Computed values

Formula  Symmetry  System  Method  Remark  Result  experimental value
MoO4Sc  P-1  ISPIN = 1  r2SCAN+rVV10  -  calculated density 4.99 g cm⁻³; E_coh 6.44 eV/atom  -
Ho6BeS5  C2/m  (010) surface  r2SCAN  -  workfunction 2.62 eV  -
MnS2Sr  Pnma  -  HSE06  -  calculated bandgap 3.26 eV  -
Rh3Zn4  R-3  -  r2SCAN  -  calculated density 10.12 g cm⁻³; ΔE vs. competing phases -14 meV atom⁻¹; E_coh 3.60 eV/atom; density of states at the Fermi energy 0.37 per eV per atom  -
Fe2O5P  C2/c  -  r2SCAN+U  without LO-TO splitting  maximum zone-center phonon frequency (no LO-TO splitting) 1081 cm-1  -
CaGa2P2  P63/mmc  -  r2SCAN  -  net magnetization 0.00 μB/atom  -
Mo5Ta7(001) slab  P4/mmm  -  r2SCAN  -  γ_surf 2.95 J m-2  -
Hg3BeSe4  P-43m  -  r2SCAN+rVV10  -  mean atomic volume 25.5 Å³/atom  -
wurtzite-kesterite Cu2S4SnZn  -  -  HSE06  -  calculated smallest direct band-gap energy Eg,dir 1.35 eV; calculated band gap in the presence of spin-orbit coupling 1.34 eV  -
ordered MgSe0.75S0.25  R3m  temperature: 300, mass of: Mg, mass: 87.6  Boltzmann equation in r2SCAN+rVV10, with Mg's mass set to 87.6  -  κl,avg (300 K, BTE, r2SCAN, mass of one element modified) 11.32 W/m-K; phonon thermal conductivity κph in the highest-κ direction at 300 K, from the Boltzmann equation with r2SCAN and a modified mass for one element 12.00 W/m-K; κ_lat along the lowest-conductivity axis (T = 300 K, BTE, r²SCAN, mass of one atomic species changed) 9.96 W/m-K; ratio of maximum to minimum directional lattice thermal conductivity at 300 K from the Boltzmann transport equation with r2SCAN and an altered atomic mass for one element 1.20; mean phonon thermal conductivity of the isotopically pure crystal at 300 K from the Boltzmann transport equation in r2SCAN, with the mass of one element altered 11.98 W/m-K; mean phonon Γ/ω at 300 K (r2SCAN BTE, atomic mass of one species altered) 1.10 %  -
Sc2Ni4Ga3  Cmce  -  r2SCAN  -  E_f -0.56 eV/atom  -
AgGaTeS  Cc  (221) surface  r2SCAN+rVV10  -  γ_surf 0.49 J m-2  -
BeSb2Sn  I-42d  temperature: 900, bands: hse06, carriers: holes, doping: 19  AMSET without the carriers' screening of phonons (r2SCAN's bands fitted to HSE06's, without spin-orbit coupling)  -  polar optical phonon (POP) fraction of intrinsic hole scattering at 900 K 67 %; polar optical phonon scattering rate of holes in the pure crystal at 900 K 20.2 per ps; thermoelectric power from AMSET for 10¹⁹ holes/cm³ at 900 K 344 μV K⁻¹  -
C15 LaRh2  Fd-3m  -  r2SCAN  -  mean atomic volume 18.7 Å³/atom  volume 18.63 Å³/atom (diffraction)
Sc5Zn2Sb  I4/mcm  -  r2SCAN  -  calculated density 4.68 g cm⁻³; ΔE vs. competing phases 15 meV atom⁻¹; E_coh 3.74 eV/atom; density of states at the Fermi energy 0.70 per eV per atom  -
Ag3O  P-31m  -  r2SCAN  -  calculated density 9.23 g cm⁻³; ΔE vs. competing phases -16 meV atom⁻¹; density of states at the Fermi energy 0.14 per eV per atom  -
Ga2Hf5N3  R-3m  -  r2SCAN  -  net magnetization 0.00 μB/atom  -
chalcopyrite CdGeAs2  I-42d  -  r2SCAN+rVV10  -  BTE-calculated LTC along the a axis at 300 K using r2SCAN 6.99 W/m-K; lattice contribution to the thermal conductivity along b at 300 K (Boltzmann transport, r2SCAN meta-GGA) 6.99 W/m-K; c-axis lattice thermal conductivity at 300 K from the Boltzmann transport equation with r2SCAN 7.06 W/m-K; phonon MFP at 50% of cumulative κL at 300 K from the Boltzmann transport equation with r2SCAN 232.1 nm; isotopically pure average lattice thermal conductivity at 300 K (r2SCAN, BTE) 7.09 W/m-K; 4ph scattering rate Γ_4ph normalised by the total rate for heat-carrying modes at 300 K (BTE with r2SCAN force constants) 14.9 %  thermal conductivity 4.18 W/(m K) (single crystal, in the basal plane), thermal conductivity 4 W/(m K) (chalcopyrite)
Ag2Pd5Th(114) slab  I4/mmm  -  r2SCAN+rVV10  -  γ_surf 1.56 J m-2  -
LaO6SbTi  P312  -  r2SCAN  -  mean atomic volume 13.6 Å³/atom  -
CaHgO2  R-3m  -  r2SCANh  -  total (electronic + ionic) dielectric constant 7.0  -
MnGa2  P4/mmm  -  r2SCAN, harmonic  -  maximum phonon frequency (r2SCAN) 322 cm-1; min. cell-doubling phonon freq. (r2SCAN, imaginary as negative) 58 cm-1; upper-to-lower edge frequency ratio of the lowest phonon band gap (r2SCAN, 1 if no gap) 1; volumetric lattice heat capacity CV/V at 298 K from r2SCAN harmonic phonons 2.371 MJ/(m³·K)  -
B2La3N4(110) slab  Immm  -  r2SCAN  -  workfunction 2.18 eV  -
AsCa3P2  P-62m  -  QSGW with the vertex  -  vertex-corrected QSGW band gap 1.42 eV; minimum direct band gap from QSGW with vertex corrections 2.12 eV  -